crystal, symmetry, case, method, remark, result, experiment
Pb₂GeSn, Pmm2, -, PET-MAD-S 1.6 (machine-learned potential), -, K0 41 GPa, -
β′-ZnAg, -, -, MACE-MPA-0 (machine-learned potential), -, average volume per atom 16.1 Å³/atom, volume = 15.72 Å³/atom (diffraction)
Sr₄RhTaO₈, C2/m, -, r2SCANh, -, calculated band-gap energy 1.71 eV, -
SnSiO₄, P2, +1.6% equibiaxial strain in (010), r2SCAN meta-GGA, -, hole effective mass mh* harmonically averaged over directions 5.131 m₀, -
Nb₄AlTe₈, F-43m, -1.5% equibiaxial strain in (111), PET-OMAD-S (machine-learned potential), -, average volume per atom 25.7 Å³/atom, -
MoIrGe2, P21, -, rSCAN, -, E_f -0.15 eV/atom, -
orthorhombic NiGe, -, -, PBE+rVV10L, -, electronic density of states near the Fermi level (within about 0.2 eV) 0.292 states/eV per atom, -
Y₂NiAlO₆, P4/mmm, P = 4.5 GPa, DFT (PBE), -, cell length a 3.715 Å; lattice parameter c 7.358 Å; ρ 5.878 g/cm^3; average nearest-neighbor distance 1.997 Å; mean bond length between the Y site and its 12 nearest neighbours 2.619 Å, -
Al3In, I4/mmm, +2% biaxial strain in the (001) plane, DFT (PBEsol), "doubtful: the k-mesh, or the interpolation on it, may be too coarse", frequency of the lowest Γ-point optical mode (negative values denote imaginary frequencies) 132.4 1/cm, -
PbBrI, P3m1, +1.6% biaxial (0001) strain at constant perpendicular cell length, rev-vdW-DF2, -, frequency of the lowest Γ-point optical mode (negative values denote imaginary frequencies) 57.21 1/cm, -
PdAg2ZnAl4, Amm2, "+1.6% biaxial strain in the (010) plane, other dimensions held", WC, -, electronic density of states near the Fermi level (within about 0.2 eV) 0.265 states/eV per atom; mean in-plane stress (negative in compression) 3.748 GPa, -
rock-salt SnAs, -, "+1.2% shear, axes [110] and [001]", DFT (PBE), doubtful, electronic density of states near the Fermi level (within about 0.2 eV) 0.348 states/eV per atom, -